Computed values

We ran HSE06 on Cs2Cd2SSe2 [C2/m] (-1% biaxial strain in the (100) plane) (remark: without LO-TO splitting) and found that its maximum zone-center phonon frequency (no LO-TO splitting) is 328 cm-1.
We ran PBEsol on MoCu3 [Pmm2] and found that its formation energy per atom is 0.26 eV atom⁻¹.
We ran optB86b-vdW on In4N5Y [I-4m2] (remark: doubtful: it includes the strain energy of another functional's geometry) and found that its formation energy per atom is -0.33 eV atom⁻¹.
We ran WC on CoNi2PtTi2Zn2 [C222] (remark: doubtful: it includes the strain energy of another functional's geometry) and found that its mixing enthalpy with respect to I-4m2 TiPtNiZn and I-4m2 TiCoNiZn is 13.29 meV per atom.
We ran PET-OMat-S (machine-learned potential) on Pb4HgSTe4 [R-3m] and found that its cell volume per atom is 32.4 Å³/atom.
When Hf2O7Pb2Sr [I4/mmm] is calculated with PBEsol, the electron effective mass m* is 0.62 m_0.
When ZrSi2Ge [I4/mmm] is calculated with HSEsol, the computed VBM–CBM gap is 0.00 eV.
When AgAu2Zn [P4/mmm] is calculated with HSE06, the DOS near EF (about ±0.2 eV) is 0.243 states/eV per atom and the average Fermi velocity is 11.29 10⁵ m/s.
We ran LAK on Al2FeMo3 [P3m1] (remark: not the ground state; doubtful: it includes the strain energy of another functional's geometry) and found that its formation energy per atom is -0.09 eV atom⁻¹.
When HfS6Se2Sn3 [C2/m] is calculated with evGW0@r2SCAN, the computed lowest direct bandgap is 1.399 eV.
When ordered In0.25Ga0.75P0.75As0.25 [R3m] is calculated with CHGNet 0.3.0+D3(BJ) (machine-learned potential), the cell volume per atom is 21.8 Å³/atom.
We ran PET-OMAD-S (machine-learned potential) on Au5Sr [F-43m] and found that its cell volume per atom is 19.8 Å³/atom. As measured, Au5Sr (P6/mmm) has a volume of 21.10 Å³/atom (diffraction).
We ran r2SCAN+D3(BJ) on As4OS3 [P1] (+1.5% isotropic strain within the (001) plane) and found that its strain energy per atom is 2.517 meV per atom and its average in-plane stress (tensile positive) is 1.195 GPa.
We ran vdW-DF-cx on VReS3Se [P3m1] (on the lattice of WReS3Se) and found that its total magnetic moment per atom is 0.03 μB/atom.
We ran PBEsol on PVZr [P-62m] and found that its formation energy per atom is -1.13 eV atom⁻¹.
When Ir5RhSi4 [C2/m] is calculated with PET-OMat-S (machine-learned potential), the cell volume per atom is 14.4 Å³/atom.
When ordered In0.5Al0.5Sb [R3m] (+0.75% isotropic strain within the (0001) plane) is calculated with PBEsol, the strain energy per atom is 0.919 meV per atom and the average in-plane stress (tensile positive) is 0.739 GPa.
We ran r2SCAN on C4Nb2TiW [Pmm2] and found that its DOS near EF (about ±0.2 eV) is 0.491 states/eV per atom.
We ran r2SCAN on Al2PSb [Pmc21] (-1.2% uniaxial strain along [001]) and found that its strain energy per atom is 1.537 meV per atom and its uniaxial stress (+ tensile, − compressive) is -1.665 GPa.
We ran PBEsol on thortveitite-type indium pyrosilicate ([010] axis strained uniaxially by -1.6%) and found that its minimum optical phonon frequency ω_min at the Γ point (imaginary modes negative) is 106.7 cm-1, its mean high-frequency relative permittivity is 3.513 and its orientationally averaged refractive index in the long-wavelength limit is 1.874.
We ran HSE06 on Ag3S4Ti [P-43m] and found that its DOS near EF (about ±0.2 eV) is 0.443 states/eV per atom.
When HfPtReSe6 [P3m1] is calculated with PBEsol, the DOS near EF (about ±0.2 eV) is 0.373 states/eV per atom, the spin polarization P close to the Fermi level is 59.71 % and the maximum atom-resolved spin moment is 0.979 μ_B.
When LiMgPt2Sc2 [P-1] is calculated with PET-MAD-S 1.6 (machine-learned potential), the cell volume per atom is 17.7 Å³/atom.
When Bi6Ca4O13 [Amm2] is calculated with HISS, the computed lowest direct bandgap is 3.406 eV. Measurements on it find a band gap of 2.82 eV (powder, diffuse reflectance).